DFT results

cubic Ba2MnTeO6 [Fm-3m] by HSE12 (remark: not the ground state) => volume 14 Å³ per atom [experiment: volume 13.91 Å³/atom (diffraction)]
tetragonal zirconium monosulfide [P4/nmm], (001) plane strained biaxially by +1% by LDA => density of states within about 0.2 eV of the Fermi level 0.637 states/eV per atom, energy relative to the unstrained cell 3.416 meV/atom, mean in-plane stress, positive in tension 3.066 GPa
orthorhombic TiVW2N4 [Amm2] by PBEsol => bulk modulus 369 GPa
rhombohedral strontium zinc oxide [R-3m] by r²SCAN (remark: without LO-TO splitting) => highest zone-center phonon frequency 769 cm⁻¹
tetragonal ordered PbS0.25Se0.75 [P4/mmm] by r²SCAN => lowest optical phonon at the zone centre (negative if imaginary) -47.02 cm⁻¹
rhombohedral Pt6SnPb5 [R32], (0001) plane strained biaxially by -1.5% by PBEsol => volume 21 Å³ per atom
GaAlB2P4 [Pm], -1.6% biaxial strain in the (100) plane by r²SCAN => lowest optical phonon at the zone centre (negative if imaginary) 92.17 cm⁻¹
rhombohedral BiAlF6 [R-3] by HSE06 => volume 16 Å³ per atom
cubic Ge5Sb3 [Pm-3m] by LAK => density of states within about 0.4 eV of the Fermi level 0.499 states/eV per atom
tetragonal CdAgPt2In2 [P-4m2] by BEEF-vdW => density of states within about 0.2 eV of the Fermi level 0.456 states/eV per atom
monoclinic ordered Mg0.8Zn0.2S0.4Te0.2Se0.4 [Cm] by PBEsol (remark: doubtful) => hole mass (harmonic mean over directions) 0.528 m_e
monoclinic MnRh2 [C2/m] by SevenNet-0 (machine-learned potential) (remark: not the ground state) => formation energy -0.1 eV per atom